DFT results

Task: estimate the r2SCAN result for wurtsalt N2ZnZr (space group P3m1).
Answer: V/N 12.3 Å³/atom

Task: estimate the HSE06 result for C3N6Y2 (space group R-3c).
Answer: V/N 16.2 Å³/atom

Task: estimate the r2SCAN result for CaO4Sc2 (space group Pnma).
Answer: V/N 11.7 Å³/atom
In the lab, CaO4Sc2 (Pnma) shows a volume of 12.20 Å³/atom (diffraction).

Task: estimate the r2SCAN+U result for Li5MnF8 (space group Cmmm).
Answer: V/N 9.9 Å³/atom